Within revPBE, Ge3Si2C in Imm2 is found to have an electronic density of states near the Fermi level (within about 0.2 eV) of 0.057 states/eV per atom. ZnGeAsP in I2$_1$2$_1$2$_1$, No. 24 was studied in PBEsol+D3(BJ), where its direction-averaged hole mass m$_h$ (harmonic mean) equals 0.094 m₀. MgGeN$_2$ (11-20) in R3m, No. 160 (8.0 Å film) was studied in GGA-PBE, where its calculated E$_g$ equals 0.7 eV. When MgGeN2 (Pna21) is measured, the band gap is 4.28 eV (film, optical transmittance). TiNbN$_2$ in P-6m2, No. 187 was studied in GGA-PBEsol (remark: without LO-TO splitting), where its ω$_{max}$(Γ) equals 637 cm^-1. delta-TiH$_2$ in Fm-3m, No. 225 was studied in GGA-PBE, where its cell parameter a equals 4.423 angstrom. When it is measured, a = 4.46 Å (face-centered cubic, hydrogen-rich phase, composition presumed TiH2). Neutral hydrogen in an interstitial position in Ga$_3$AlN$_2$P$_2$ in Cm, No. 8 (32-atom cell, from the pure elements) was studied in r2SCAN+D3(BJ)-ATM (remark: doubtful: it includes the strain energy of another functional's geometry), where its formation enthalpy equals 1.0 eV. MoSeTe in C2/m was studied in optB86b-vdW, where its calculated E$_g$ equals 0.7 eV. The (100) surface of Mg3Zn2O5 in C2/m (8.7 Å film) was studied in GGA-PBEsol, where its electron affinity (EA) equals 4.1 eV. A phosphorus atom occupying a selenium lattice site in MgSc$_2$Se$_4$ in I4$_1$/amd, No. 141 (1 in 16) was studied in GGA-PBEsol, where its cell parameter a equals 7.782 angstrom, its unit-cell edge length c equals 11.19 angstrom, its mean dopant–neighbour distance over the 4 closest atoms equals 2.564 angstrom and its relative change in volume per atom equals -0.644 %. The (100) surface of Ga3PSb2 in Imm2 (8.3 Å film) was studied in PET-OMat-S+D3(BJ) (machine-learned potential), where its surface formation energy equals 0.7 J/m². In$_3$AlAsP$_2$Sb in Ima2, No. 46 was studied in r2SCAN meta-GGA, where its formation enthalpy equals -0.4 eV/atom. Within GGA-PBEsol, the (010) surface of HfTiNbN3 in Imm2 (8.7 Å film) is found to have a surface formation energy of 1.6 J/m².